Computed values

TlBiCl6 [#149] by HSE06+BSE => ground-state direct-exciton binding energy 1.188 eV, lowest optically allowed excitonic transition energy 2.751 eV
ScTa2Ru3 [P4/mmm], on the lattice of LaTa2Ru3 by DFT-PBEsol => electronic DOS in a window of about ±0.2 eV centered on the Fermi energy 0.690 states/eV per atom, intraband plasma frequency ω_p (isotropic average) 3.826 eV, ω_p (basal plane) 3.227 eV, Drude plasma energy ħω_p along the c axis 4.807 eV, directionally averaged resistivity–mean free path product 14.14 10⁻¹⁶ Ω m², ρλ figure of merit for basal-plane transport 23.21 10⁻¹⁶ Ω m²
HfNiSi2 [#31] by hybrid DFT (HSE06) => calculated VBM–CBM gap 0.00 eV
NiIn2 [#225], under biaxial strain of -1% in the (001) plane by r2SCAN+rVV10 => V/N 19.0 Å^3/atom
KGeO6I [P312], +1.2% uniaxial strain along [1-100] by DFT-PBEsol => lowest optical-branch frequency at the BZ center (negative for an imaginary mode) 102.5 cm⁻¹, average high-frequency dielectric constant 3.152, direction-averaged n(0) 1.775
FrCsAgAlCl6 [#216] by PET-MAD-S 1.6 (machine-learned potential) => lowest optical-branch frequency at the BZ center (negative for an imaginary mode) 50.93 cm⁻¹
titanium(IV) selenide [#14] by CHGNet 0.3.0 (machine-learned potential) => V/N 20.7 Å^3/atom [expt.: TiSe2 (P-3m1): volume = 21.80 Å³/atom (diffraction)]
C54 TiSi2 [Fddd] by optPBE-vdW => electronic DOS in a window of about ±0.2 eV centered on the Fermi energy 0.382 states/eV per atom
2H-niobium(IV) sulfide by rev-vdW-DF2 => lowest optical-branch frequency at the BZ center (negative for an imaginary mode) 30.87 cm⁻¹
Sr8RuPt3 [Pm-3m] by hybrid DFT (HSE06) => calculated VBM–CBM gap 0.00 eV
B5P3Sb2 [#160], +3% equibiaxial strain in (0001), other strain components zero by DFT-PBEsol => lowest optical-branch frequency at the BZ center (negative for an imaginary mode) 79.85 cm⁻¹
Cs2CaCd2Te4 [C2/m] by GW (G₀W₀@r2SCAN) => calculated VBM–CBM gap 2.82 eV
Cs3AuBr2 [#139] by DFT (r2SCAN) (remark: without LO-TO splitting) => top zone-centre optical mode 76 cm⁻¹
Y2SbSe [#123] by DFT (r2SCAN) => calculated VBM–CBM gap 0.00 eV
Ti6Co4CuAg [#139] by DFT (r2SCAN) => V/N 14.2 Å^3/atom
Al2NP [#156], at 1.5 GPa by DFT (r2SCAN) => volume change -1.189 %
PbSiGe2 [Pmm2], on the lattice of SnSiGe2 by DFT (r2SCAN) => mean NN distance 2.481 Å, average nearest-neighbor distance at the 4-coordinate Pb site 2.621 Å
Hf2LiGa [#225] by DFT-PBEsol => single-crystal elastic constant C44 76.68 GPa, intraband plasma frequency ω_p (isotropic average) 3.448 eV, directionally averaged resistivity–mean free path product 18.06 10⁻¹⁶ Ω m², Voigt-Reuss-Hill Poisson ratio ν_VRH 0.330
TaRhNi4 [#216], under biaxial strain of +0.75% in the (001) plane by r2SCAN+rVV10 => V/N 11.9 Å^3/atom
Rb4HCl3 [#65] by r2SCAN+D3(BJ)-ATM (remark: doubtful) => direction-averaged hole mass m_h (harmonic mean) 5.458 m0
RuCo4Al5 [P4/mmm] by MACE-MPA-0 (machine-learned potential) => formation energy from the elements -0.61 eV atom⁻¹
Mg3CdTe4 [P-43m], -1% uniaxial strain along [111] by DFT (LDA) => calculated VBM–CBM gap 1.60 eV [expt.: Mg3CdTe4 (alloy, F-43m): band gap = 2.8 eV (film)]
In2AsN [#123], at 8 GPa by AM05 => electronic DOS in a window of about ±0.2 eV centered on the Fermi energy 0.417 states/eV per atom, average electron speed at the Fermi level 5.548 10⁵ m/s
ordered LuGaPSb0.5As0.5 [#3] by PET-OMAD-S (machine-learned potential) => V/N 22.5 Å^3/atom